Computed values

We ran r2SCAN on trigonal Mo1 S6 Ti1 W1 in P3m1, no. 156 and found that its density of electronic states g(E) within roughly 0.4 eV on either side of the Fermi level is 0.183 states/eV per atom.

When Se substituting for Cl in H6AlO4Cl in C2/c (1 in 4) is calculated with PBE+D3(BJ), the net μ_spin per cell is 1 μ_B and the largest local spin magnetic moment μ_spin is 0.830 μ_B.

We ran MACE-MPA-0 (machine-learned potential) on the tetragonal Ge2 Ni1 Pd2 Ru1(001) surface in P-4m2, no. 115 (19.2-Å-thick slab) and found that its surface energy σ is 1.13 J m⁻².

We ran HSE06@PBE on the monoclinic Be2 Na2 O3(001) surface in P21/c, no. 14 (9.8-Å-thick slab) and found that its IP is 6.03 eV.

When a free-standing 2D crystal of rhombohedral Sb2 Te3 in R-3m, no. 166 (2 ML) is calculated with HSE06, the calculated min. direct gap is 0.606 eV.

We ran MEAM (force field) on the hexagonal Al1 Ti1(11-20) surface in P-6m2, no. 187 (10.0-Å-thick slab) and found that its surface energy σ is 1.79 J m⁻².

When the beta-MoB(001) surface (6.1-Å-thick slab) is calculated with r2SCAN, the density of electronic states g(E) within roughly 0.2 eV on either side of the Fermi level is 0.609 states/eV per atom.

We ran BLYP on cubic In in Im-3m, no. 229 (remark: doubtful) and found that its density of electronic states g(E) within roughly 0.4 eV on either side of the Fermi level is 0.553 states/eV per atom.

When a neutral Si-site vacancy (site 2 of 5) in 15R-SiC (Si-rich environment, 70 atoms per supercell) is calculated with LAK (remark: doubtful: it includes the strain energy of another functional's geometry), the defect formation enthalpy ΔH_f is 7.80 eV.

When a neutral P-site vacancy (site 1 of 2) in monoclinic C1 P4 Ti5 in C2/m, no. 12 (30-site supercell, all Δμ = 0 relative to the elemental phases) is calculated with optB88-vdW (remark: doubtful: it includes the strain energy of another functional's geometry), the defect formation enthalpy ΔH_f is 1.65 eV.

When a Ga-on-In substitution in rhombohedral F3 In1 in R-3c, no. 167 (1 in every 8 substituted) is calculated with r2SCAN, the a-axis lattice constant is 5.195 angstrom, the c-axis lattice parameter is 14.53 angstrom, the average distance from the impurity site to the 6 nearest atoms is 1.913 angstrom and the relative variation of the volume per atom is -3.415 %.

When a (10-10) film of SnCu (about 7 Å thick, with Au for the outermost Sn) is calculated with PBEsol, the mean nearest-neighbor separation is 2.517 angstrom and the distance from a substituent to the closest unsubstituted atom of the slab is 2.526 angstrom.

We ran HSE06 on GeSiO4 in Cmmm and found that its calculated largest energy gap near the Fermi level is 4.706 eV and its calculated HOMO-LUMO energy gap ΔE_HL is 4.706 eV.

We ran PBE on a neutral S interstitial in Cu2InGaS4 in I-4 (32-atom cell, from the pure elements) and found that its defect formation enthalpy ΔH_f is 1.90 eV.

When a neutral Br-site vacancy in a sheet of Br1 P1 Ti1 (36-site supercell, all Δμ = 0 relative to the elemental phases) is calculated with r2SCAN+D3(BJ)-ATM (remark: doubtful: it includes the strain energy of another functional's geometry), the defect formation enthalpy ΔH_f is 2.97 eV.

When a free-standing 2D crystal of monoclinic Ca1 Cd1 H4 O4 in P2/m, no. 10 (1L) is calculated with HSE06@PBE, the calculated min. direct gap is 4.492 eV.

When a neutral S-on-Sn antisite in a sheet of S2 Sn1 (cell size N_atoms = 36) is calculated with AM05, the electron affinity is 5.20 eV.

We ran HSE06@PBE on NaCl-type TlBr and found that its calculated energy band gap is 2.50 eV. Experimentally, TlBr (CsCl type, Pm-3m) has a band gap of 2.7 eV (approximate).

When the 9R-ZnS(11-20) surface (3.8-Å-thick slab) is calculated with LDA, the electron affinity is 3.08 eV. Experimentally, ZnS (cubic, F-43m) has an electron affinity of 3.9 eV (298 K).

We ran PBE on the orthorhombic Ge1 Ni1 Pd1 Si1(100) surface in Pmn21, no. 31 (6.8-Å-thick slab) and found that its density of electronic states g(E) within roughly 0.2 eV on either side of the Fermi level is 0.383 states/eV per atom.

When the rhombohedral Al2 Nb1 Ru4 Ti1(10-10) surface in R-3m, no. 166 (3.8-Å-thick slab) is calculated with PBE, the calculated energy band gap is 0.00 eV.

We ran WC on the orthorhombic Mo1 Ti1(010) surface in Cmmm, no. 65 (9.3-Å-thick slab) and found that its vacuum work function is 4.66 eV.

When the trigonal Cd1 S2 Se1 Zn2(11-20) surface in P3m1, no. 156 (5.9-Å-thick slab) is calculated with HSE06@PBE, the calculated min. direct gap is 2.977 eV.

We ran PBE on orthorhombic Al2 As3 Ga2 Sb1 in Fmm2, no. 42 and found that its density ρ is 4.462 g/cc, its mean nearest-neighbor separation is 2.509 angstrom, its a-axis lattice constant is 8.287 angstrom, its b is 8.294 angstrom, its c-axis lattice parameter is 11.69 angstrom and its As–neighbour distance averaged over the 4 closest atoms is 2.501 angstrom.

When the (110) surface of TiSnS4 in Imma (12.5 Å film) is calculated with RPBE, the IP is 5.94 eV.

We ran HSE06 on the monoclinic O4 Si1 Sn1(010) surface in P21/c, no. 14 (4.6-Å-thick slab) and found that its IP is 9.17 eV.

When the tetragonal Mn1 Na1 Sb1(100) surface in P4/nmm, no. 129 (10.8-Å-thick slab) is calculated with MACE-MPA-0 (machine-learned potential) (remark: not the ground state), the surface energy σ is 0.55 J m⁻².

We ran PBEsol on the orthorhombic As1 Fe2 La1 N1(100) surface in Cmcm, no. 63 (3.8-Å-thick slab) (remark: doubtful) and found that its vacuum work function is 3.53 eV.

When Pb2SeTe in R-3m is calculated with PBEsol, the calculated energy band gap is 0.42 eV. In the lab, PbSe0.5Te0.5 (alloy, Fm-3m) shows a band gap of 0.3 eV (300 K, optical gap).

When a neutral Ni self-interstitial in trigonal Ni1 S1 in P-3m1, no. 164 (cell size N_atoms = 36) is calculated with LDA, the density of electronic states g(E) within roughly 0.4 eV on either side of the Fermi level is 0.694 states/eV per atom.

We ran PBEsol on a neutral Cu-site vacancy in tetragonal Cu2 O1 in P42/nnm, no. 134 ((001)-oriented, in-plane biaxial strain of +0.8%, supercell size 24 atoms) and found that its calculated largest energy gap near the Fermi level is 0.575 eV and its calculated HOMO-LUMO energy gap ΔE_HL is 0.000 eV. Measurements on undoped Cu2 O1 (cuprite, Pn-3m) find a band gap of 2.15 eV (time-resolved two-photon photoemission).

When a vanadium-on-Sn substitution in monoclinic Pt1 S3 Se1 Sn1 in Pm, no. 6 (1 in every 4 substituted) is calculated with PBE+D3(BJ), the ΔE_sub is -0.11 eV.